First-principles data

Formula, Space group, System, Method, Result, experiment
Al3 Ga1 O8 Zn2, R-3m, -, r2SCAN+D4, me* 0.34 m₀, -
Fe1 Ni5, P-62m, -, MEAM (force field), lowest q = 0 optical phonon frequency ν_opt (minus sign if imaginary) 152.6 cm-1, -
Mo1 O8 V2, Cmm2, -2% uniaxial strain along [001], CHGNet 0.3.0 (machine-learned potential), cell volume per atom 13.4 Å3/atom, unstrained Mo1 O8 V2 (Cmm2): volume = 13.18 Å³/atom (diffraction)
Nb2 Ru1 Ti2, I4/mmm, -, r2SCAN, cell volume per atom 16.2 Å3/atom, -